C14H11ClN2O4S [P21] / r²SCAN+rVV10 / electrons per atom (filled shells, N 2p): 4.1 / band centre from the valence band top (filled shells, N 2p): -5.01 eV / electrons per atom (filled shells, S 3p): 1.6 / band centre from the valence band top (filled shells, S 3p): -7.51 eV / electrons per atom (filled shells, Cl 3p): 5.1 / band centre from the valence band top (filled shells, Cl 3p): -3.07 eV
Ca3Mg8Zn3 [Immm] / r2SCAN / mean Bader charge (Ca): 1.28 e / mean Bader charge (Mg): 0.31 e / mean Bader charge (Zn): -2.11 e
iridium triiodide [C2/m] / r²SCAN+rVV10 / electron mass (at 8° from [101]): 1.0 m_e / electron mass (at 8° from [10−1]): 1.9 m_e / electron mass (along b): 3.2 m_e
thorium(IV) sulfide [Fm-3m] / r2SCAN / volume: 24.8 Å³ per atom; vs experiment: ThS2 (Pnma): volume = 22.25 Å³/atom (diffraction)
La2Be2SiO7 [P-421m] / HSE06 / calculated band gap: 6.57 eV
LiGa(BO3)(OH)·H2O [Cc] / r²SCAN+rVV10 / hole density of states mass: 9.4 m_e / effective density of valence states at 300 K: 7.2e+20 per cm³ / distance to the next valence band: 0.00 eV
CoBe2 [Cmcm] / r2SCAN / states at the Fermi level: 0.30 per eV per atom
ScPdZnIn [F-43m] / r2SCAN / permittivity at 633 nm (ε1): -6.3 / permittivity at 633 nm (ε2): 13
Mg2Pd3Sn3 [P63/mcm] / r2SCAN / nearest neighbours (Pd–Sn): 2.70 Å / nearest neighbours (Mg–Pd): 2.87 Å
Cr2Al [I4/mmm] / r2SCAN / colour CIELAB (L*): 77 / colour CIELAB (a*): -2 / colour CIELAB (b*): -2 / colour CIELAB (C*): 3
Au3Sn4As [Cmmm] / r2SCAN / interband ε2 (0.5 eV): 170 / interband ε2 (0.75 eV): 110 / interband ε2 (1 eV): 86 / interband ε2 (1.25 eV): 60 / interband ε2 (1.5 eV): 42 / interband ε2 (2 eV): 21
ScCu4 [I4/m] / r2SCAN / width of hyperbolic range: 0.00 eV / mean interband ε2 from 800 to 2500 nm: 20
Nb(AsF6)F4 [P-1] / r²SCAN+rVV10 / nearest neighbours (As–F): 1.69 Å / nearest neighbours (Nb–F): 1.81 Å
Tl3Ce2NdS6 [C2/m] / r²SCAN+rVV10 (remark: 4f levels left out) / energy above hull: 0.0 meV/atom / density: 6.09 g/cm³ / net moment without the 4f moments of Nd: 2 μB per formula unit
Co4RhS8 [C2/m] / r2SCAN / reflectance (450 nm): 43 % / reflectance (550 nm): 45 % / reflectance (633 nm): 46 % / reflectance (650 nm): 46 %
Ca3Au2Zn [Pnma] / r2SCAN / field gradient Vzz (Zn): 5.40 ×10²¹ V/m² / field gradient's asymmetry (Zn): 0.03 / quadrupole coupling size (Zn): 15.9 MHz / highest NQR line (Zn): 4.78 MHz